[revPBE+D3(BJ)] Janus SnSSe (P3m1), sheet, 1 layer (remark: doubtful): CBM depth below vacuum = 4.90 eV
[PET-MAD-S 1.6 (machine-learned potential)] Rb2MgZnH6 (Fm-3m, #225): frequency of the highest optical mode at Γ in the computed cell = 1213 cm-1, ΔE_mix vs. Pm-3m RbMgH3 and Pm-3m RbZnH3 = 10.05 meV per atom
[DFT (PBEsol)] MnSe (C2/m, #12), neutral nitrogen interstitial, under +2% of biaxial strain in the (11-20) plane, 36-atom cell: displacement d_max of the most displaced host atom = 0.865 Å
[HSE06@PBE] skippenite (Bi2Se2Te): theoretical energy gap = 0.96 eV; vs experiment: Bi2Se2Te (alloy, R-3m): band gap = 0.25 eV (ARPES at 10-80 K)
[DFT (PBEsol)] TiTaSi4 (P2/c): mean atomic volume = 14.1 Å³/atom
[DFT (PBEsol)] HfSi2, (001)-oriented slab, about 9 Å thick, with Ta for the outermost Hf: density of states N(E) averaged over approximately E_F ± 0.2 eV = 0.350 states/eV per atom
[DFT-LDA] β-LiAl, substitutional silver on the lithium site, 1 in 16: density of states N(E) averaged over approximately E_F ± 0.4 eV = 0.184 states/eV per atom
[DFT-LDA] CSi7 (Amm2, #38), neutral silicon on the carbon site, 32-atom cell, Si-rich (remark: doubtful: it includes the strain energy of another functional's geometry): defect formation enthalpy ΔH_f = -0.29 eV